DFT results

RbNaCuP in #11 / HSE / cell volume per atom: 26.8 Å^3/atom
ordered Rb0.5K0.5CO in #63, +3% uniaxial strain parallel to [010] / GGA-PBEsol / cell volume per atom: 17.6 Å^3/atom
Sr3Mg2Ag2Sb4 in #164 / GGA-PBEsol / cell volume per atom: 28.5 Å^3/atom
Sc2AuAl4Ge2 in #139 / GGA-PBEsol / cell volume per atom: 18.0 Å^3/atom
Cu5Hg2Al in #139 / vdW-DF2 (remark: doubtful: it relaxed to a cell whose proportions differ from the given one's by over 8%) / cell volume per atom: 15.5 Å^3/atom
ZrSe in #194 / SOGGA / cell volume per atom: 19.1 Å^3/atom
ordered Hf0.25Zr0.75N in #12, +1.5% uniaxial strain parallel to [100] / vdW-DF2 / cell volume per atom: 12.8 Å^3/atom
Mo3NbW2Ag2 in #25, 3 GPa / SOGGA / cell volume per atom: 15.8 Å^3/atom
Pd3Fe7 in C2/m, spins ferromagnetic / r²SCAN / cell volume per atom: 13.2 Å^3/atom
COS in #160, 8 GPa / r2SCAN+D3(BJ) / cell volume per atom: 14.5 Å^3/atom
ordered Ta0.25Nb0.75P2 in #1, +1.2% (001) biaxial strain / GGA-PBEsol / cell volume per atom: 15.9 Å^3/atom
CaIrSn2 in #63 / r²SCAN / cell volume per atom: 22.3 Å^3/atom
1T-TaTe2 in #164 / DFT-LDA / cell volume per atom: 25.3 Å^3/atom [measured: TaTe2 (C2/m): volume 26.32 Å³/atom (diffraction)]
SnGe5SeTe5 in Cm, -3% uniaxial strain along [001] / PET-OMat-S (machine-learned potential) / cell volume per atom: 28.4 Å^3/atom
TaRu3 in #221 / HSE / cell volume per atom: 14.3 Å^3/atom
ordered Hf0.5Zr0.5SiC2 in #156 / PET-OMat-S (machine-learned potential) / cell volume per atom: 13.4 Å^3/atom
RbV2S2O in #123 / MACE-MPA-0 (machine-learned potential) / cell volume per atom: 20.1 Å^3/atom
CuAlSe2 in #160 / GGA-PBEsol / cell volume per atom: 21.6 Å^3/atom [measured: CuAlSe2 (I-42d): volume 21.54 Å³/atom (diffraction)]
NbNiAs in P-62m / DFT-LDA / cell volume per atom: 13.6 Å^3/atom
H8N2ClF in F-43m, at 5 GPa / WC / cell volume per atom: 6.8 Å^3/atom
Cs3SbO4 in #44 / r²SCAN (remark: doubtful: two programs disagree under PBEsol) / cell volume per atom: 26.5 Å^3/atom
Ti3MoAl2 in #123, 6 GPa / r²SCAN / cell volume per atom: 15.4 Å^3/atom
Co2C in Pnnm, +1.6% uniaxial strain along [001] / GGA-PBEsol / cell volume per atom: 8.9 Å^3/atom [measured: unstrained Co2C (Pnnm): volume 9.38 Å³/atom (diffraction)]
Cs2UO4 in #65 / MS-PBEl / cell volume per atom: 27.8 Å^3/atom
Zr2WTi2C5 in #166, 4 GPa / HSE12s / cell volume per atom: 10.9 Å^3/atom
Hf2V3Rh in #166 / r²SCAN / cell volume per atom: 16.1 Å^3/atom
Pt4Ge in #2 / PET-OMat-S (machine-learned potential) / cell volume per atom: 15.7 Å^3/atom
Sc2Pd2Pb in P4/mbm, +3% biaxial strain in the (110) plane / HSE03 / cell volume per atom: 20.1 Å^3/atom
NaZnSb in #129, +3% (001) biaxial strain / r²SCAN / cell volume per atom: 25.1 Å^3/atom [measured: unstrained NaZnSb (P4/nmm): volume 24.61 Å³/atom (diffraction)]
V2Bi5O12 in #12, spin-unpolarized / r²SCAN / cell volume per atom: 14.0 Å^3/atom
Pd6Cu in #148 / EAM (force field) / cell volume per atom: 14.4 Å^3/atom
RhRu5 in #65 / HSE / cell volume per atom: 13.3 Å^3/atom